First-principles data

Crystal  Space group  System  Theory  Remark  net spin moment [μB per atom]  measured
hexagonal Ni3In  P6_3/mmc, No. 194  -  HSE12s  -  0.62  -
wolframite-type nickel molybdate  P2/c, No. 13  at 5 GPa  r²SCAN  -  0.33  -
Co2PtPd  P4/mmm  spins ferromagnetic  LDA+SOC  -  1.07  -
trigonal VPt3Se6Te2  P3m1, No. 156  -  r²SCAN+D3(BJ)  -  0.13  -
monoclinic FeNi2S4  C2/m, No. 12  -  PBEsol  -  0.05  -
tetragonal Fe5Ir4  I4/mmm, No. 139  +3.6% shear strain between [110] and [001]  mBEEF  not the ground state  1.50  -
L12 TiCo3  -  -3% biaxial strain in the (110) plane  LDA  -  0.00  -
Ti2NbTe4  C2/m  +2.25% biaxial strain in the (001) plane  AM05  -  0.00  -
La2NiSnO6  P4/mmm  at 3 GPa  PBEsol  -  0.05  -
L11 PtCo  -  -  r²SCAN  -  1.11  PtCo (L1_0, P4/mmm): saturation moment per atom = 0.95 μB (sample only partially ordered, neutron diffraction)
MnRhCoAl  F-43m  -  HSE06  -  1.32  -
tetragonal NbCoNiAl  P4/nmm, No. 129  -  PBEsol  doubtful  0.28  -
hexagonal Mn3Se4  P6_3/m, No. 176  spins alternating (0001) planes  SCAN  -  0.00  -
rhombohedral FeCoPd5  R3m, No. 160  -  PBEsol  -  0.94  -
orthorhombic Mn3Co4Al  Fmmm, No. 69  -  BEEF-vdW  -  1.50  -
trigonal sodium chromium disulfide  P-3m1, No. 164  -  HSE06  -  0.75  -
monoclinic Co3Pd8  C2/m, No. 12  -  PBEsol  -  0.80  -
monoclinic MnZnF4  C2/c, No. 15  -  SOGGA11  -  0.83  -
orthorhombic MnFe2Al3  Cmmm, No. 65  -  OFR2  -  0.53  -
MnPd4CuGa2  P4/mmm  at 1.5 GPa  r²SCAN  -  0.00  -
monoclinic MnGe3SSe3  Cm, No. 8  -  HSE06  not the ground state  0.62  -
monoclinic V3InO7  P2_1/m, No. 11  -  r²SCAN  -  0.36  -
monoclinic RbCrSe2  C2/c, No. 15  -  r²SCAN  -  0.00  -
VSnSe3Te  Pm  on the lattice of VPtSe3Te  HSE06+D3(BJ)  -  0.28  -
RuTi2O6  P312  +1.5% biaxial strain in the (0001) plane  BLYP  -  0.21  -
monoclinic Co3Ni7  C2/m, No. 12  -  PBEsol  -  0.96  -
trigonal Mn7Al2  P-3m1, No. 164  -  PBEsol  doubtful  0.25  -
ilmenite nickel titanate  -  at 8 GPa  PBEsol+SOC  -  0.40  NiTiO3 (R-3) at ambient pressure: saturation moment per atom = 0.446 μB (in a saturating field, 1.5 K, pulsed-field magnetisation)
rhombohedral FeInF6  R-3m, No. 166  -  PBEsol  not the ground state  0.62  -
Fe3Pt  P4/mmm  -  r²SCAN  -  2.29  Fe3Pt (Cu3Au (L1_2) type, ordered, Pm-3m): saturation moment per atom = 2.2 μB (extrapolated to 0 K, magnetization)
tetragonal Mn3Fe3PtCo  P4mm, No. 99  +1.5% biaxial strain in the (001) plane  r²SCAN  -  2.45  -
rutile molybdenum dioxide  P4_2/mnm, No. 136  -  HLE17  doubtful: the cells may differ in a second way, such as a distortion that only some of them made, so their differences needn't come from the stated change  0.67  -